r2SCAN meta-GGA run on Nb2ZrHfN4 (space group Pmm2, no. 25), 1/1 superlattice finished: calculated energy gap = 0.00 eV
PBE+D3(BJ) run on molybdenum(IV) selenide, isolated sheet finished: electron affinity χ = 3.74 eV
MACE-MPA-0+D3(BJ) (machine-learned potential) run on Mg3AsP (space group P-42m, no. 111), 2/2 superlattice finished: mean atomic volume = 22.0 A^3/atom
GGA-PBEsol run on AlSc2InO6 (space group R3, no. 146) finished: directionally averaged hole effective mass (harmonic mean) = 1.598 mₑ
HSE03 run on carbon, isolated sheet finished: calculated energy gap = 0.00 eV
MACE-MPA-0 (machine-learned potential) run on Hf2Mo2CN3 (space group P3m1) finished: G_H = 111.4 GPa, Young's modulus (Voigt–Reuss–Hill average) = 292.8 GPa, elastic constant C11 = 405.1 GPa, elastic constant C12 = 174.0 GPa, elastic constant C13 = 169.8 GPa, elastic constant C33 = 550.9 GPa
GW (G₀W₀@PBEsol) run on GaAlPAs (space group R3m, no. 160) finished: calculated energy gap = 1.88 eV
MS2 run on MgPbSe2 (space group P6_3mc, no. 186) finished: electron effective mass m* = 0.74 mₑ
HSE06 hybrid DFT run on GeSb2Se4, isolated sheet finished: calculated minimum vertical band gap = 0.607 eV
r2SCAN meta-GGA run on NiCoFe2Mn2 (space group P4mm, no. 99), 1/1 superlattice (remark: doubtful: it includes the strain energy of another functional's geometry) finished: formation energy per atom = 0.03 eV per atom
r2SCAN meta-GGA run on BiSnNi2 (space group P-3m1, no. 164), 2/2 superlattice finished: mean atomic volume = 18.0 A^3/atom
r2SCAN meta-GGA run on Mg4SiGe (space group P4/nmm, no. 129), 2/2 superlattice finished: formation energy per atom = -0.28 eV per atom
PBE+D3(BJ) run on Ce2TeI2, isolated sheet finished: density of states within about 0.2 eV of the Fermi energy = 2.595 states/eV per atom, spin polarization near the Fermi level = 81.08 %, maximum spin magnetic moment on a single atom = 1.036 Bohr magnetons
GGA-PBE run on NbW (space group Pm-3m), 1 + 1 superlattice finished: ρ_calc = 13.50 g/cm³, avg. NN distance r_NN = 2.807 angstrom, lattice constant a = 3.241 angstrom, mean bond length at the W site for 8-fold coordination = 2.807 angstrom, mean bond length at the Nb site for 8-fold coordination = 2.807 angstrom
MACE-MPA-0 (machine-learned potential) run on ScAlO3 (space group Cm) finished: mean atomic volume = 11.4 A^3/atom [measured: ScAlO3 (Pnma): volume 9.30 Å³/atom (293 K, diffraction)]
optB86b-vdW run on ZrHfN2 (space group C2/m, no. 12) (remark: doubtful: it includes the strain energy of another functional's geometry) finished: formation energy per atom = -1.99 eV per atom
HSE06 hybrid DFT run on Sb2SeTe2, isolated sheet, bilayer, 180° twist, Se on top of Sb (remark: doubtful) finished: ionization energy = 4.61 eV
DFT-LDA run on germanium-I finished: mean atomic volume = 22.2 A^3/atom [measured: volume 22.63 Å³/atom (diffraction)]
rev-vdW-DF2 run on In3GaTe2Se2 (space group P3m1) finished: formation energy per atom = -0.35 eV per atom
GGA-PBE run on SnPbSTe (space group Pm), 3 + 3 superlattice finished: ρ_calc = 6.245 g/cm³, avg. NN distance r_NN = 2.856 angstrom, lattice constant a = 4.650 angstrom, lattice parameter b = 4.378 angstrom, c = 19.06 angstrom, cell angle beta (conventional cell) = 93.65 deg
GGA-PBEsol run on cubic LaAlO3 (space group Pm-3m) finished: formation energy per atom = -3.45 eV per atom [measured: LaAlO3 (perovskite, R-3c): formation enthalpy -1801.6 kJ/mol (298 K)]
HSE06 hybrid DFT run on ScSbTe3, sheet, two layers, turned 180°, Te over a deeper Te (remark: doubtful: the step to a band edge, which was taken from another method's bands, may not hold here) finished: ionization energy = 3.62 eV
HSE06 hybrid DFT run on tantalum diarsenide (space group C2/m, no. 12) (remark: doubtful: so small a gap may close between the k-points) finished: calculated energy gap = 0.10 eV
PBEsol+D3(BJ) run on Ga3SbPAs (space group Pm, no. 6), 2/2 superlattice finished: mean atomic volume = 23.2 A^3/atom
r2SCAN meta-GGA run on CuCsS2 (space group Cmcm, no. 63) finished: electron effective mass m* = 0.92 mₑ
MACE-MPA-0 (machine-learned potential) run on Al2InN2Sb (space group Imm2, no. 44) finished: largest normal-mode wavenumber at the simulation cell's Brillouin-zone center = 683.6 cm^-1
GGA-PBEsol run on Pd4SiGe3 (space group Pm) finished: density of states within about 0.4 eV of the Fermi energy = 0.271 states/eV per atom
SCAN run on platinum(IV) selenide, isolated sheet, double layer, interlayer rotation 180°, Se over a subsurface Se site (remark: doubtful) finished: ionization energy = 5.13 eV
GGA-PBEsol run on PtPd (space group P4/nmm, no. 129), 2/2 superlattice (remark: doubtful) finished: density of states within about 0.4 eV of the Fermi energy = 1.543 states/eV per atom
revPBE run on Pd2GeSi (space group Pmn2_1, no. 31) finished: calculated energy gap = 0.00 eV
rev-vdW-DF2 run on molybdenum(IV) sulfide, isolated sheet, double layer, 180° relative rotation, S facing a hollow of the other layer finished: electron affinity χ = 4.38 eV
PBE+D2 run on ScInSTe2, isolated sheet finished: calculated energy gap = 0.26 eV